Simulation summary

With DFT (PBEsol), we obtain for tetragonal La₂CrCu₃P₄ (P4̄m2) a theoretical band-gap energy of 0.00 eV. Calculations on cubic MnTiF₆ (Fm3̄m) (-1.5% biaxial strain in the (111) plane) with DFT (PBEsol) (remark: doubtful) yield a theoretical band-gap energy of 1.03 eV. Calculations on monoclinic S (C2/c) (at 3 GPa) with HSE06+D3 yield a theoretical band-gap energy of 2.34 eV. Experiment gives S (orthorhombic, Fddd) at ambient pressure a band gap of 2.6 eV. Calculations on trigonal TiCo₂IrSi₅ (P3m1) (+0.5% biaxial strain in the (0001) plane) with DFT-LDA yield a theoretical band-gap energy of 0.00 eV. Calculations on hexagonal ZrTaGa₄ (P6/mmm) (on the lattice of ZrScGa4) with HSE12 yield a theoretical band-gap energy of 0.00 eV. With r2SCAN meta-GGA, we obtain for tetragonal W₃Ge₄ (I4/mmm) a theoretical band-gap energy of 0.00 eV. With r2SCAN meta-GGA, we obtain for rhombohedral Pb₂Si₅C₅Sn₂ (R3m) (on the lattice of Ge2Si5C5Sn2) a theoretical band-gap energy of 0.00 eV. Calculations on rhombohedral Sc₂GeI₂ (R3̄m) (on the lattice of Sc2GeAt2) with HSE06+D3(BJ) yield a theoretical band-gap energy of 0.55 eV. Calculations on orthorhombic NbMoAuAl₅ (Pmm2) with optB88-vdW yield a theoretical band-gap energy of 0.00 eV. Calculations on CaCoGe (P4/nmm) (at 3 GPa) with PBEsol+DMFT yield a theoretical band-gap energy of 0.00 eV. Calculations on CrB-type NbB (Cmcm) (+1% biaxial strain in the (010) plane) with r2SCAN meta-GGA yield a theoretical band-gap energy of 0.00 eV. Experiment gives unstrained NbB (Cmcm) a band gap of 0 eV (a metal, no gap). With DD-r²SCANH, we obtain for C7H5Br2NO2 (P-1) (-3% uniaxial strain along [001], other dimensions held) a theoretical band-gap energy of 4.94 eV.